Calculated properties

CoGa2 in P4/mmm, +2% biaxial strain parallel to (110), zero out-of-plane strain by r2SCAN+rVV10 -> DOS within ~0.2 eV of EF 0.524 states/eV per atom, mean Fermi speed 5.403 10⁵ m/s, unscreened plasma energy averaged over polarisation directions 5.785 eV, ⟨ρλ⟩ (orientational average) 9.612 10⁻¹⁶ Ω m², strain energy per atom 11.91 meV atom⁻¹, half-trace of the in-plane stress tensor (compression negative) 6.244 GPa
Ga5B3Sb8 in R3m by LDA -> DOS within ~0.4 eV of EF 0.055 states/eV per atom
Ni3SnN in Pm-3m by HSE06 -> cell volume per atom 11 Å3/atom
cubic BaTiO3 in Pm-3m by LDA -> cell volume per atom 12 Å3/atom [expt.: volume 12.86 Å³/atom (diffraction)]
Sc3VRu4 in P4/mmm by r²SCAN -> cell volume per atom 15 Å3/atom
Be5Zr in P6/mmm by SevenNet-l3i5 (machine-learned potential) -> cell volume per atom 10 Å3/atom
ordered Sc0.625Al0.375N in Immm by r²SCAN -> formation energy -1.8 eV per atom
CoSnSi in P21/m by HSE06 -> DOS within ~0.2 eV of EF 0.244 states/eV per atom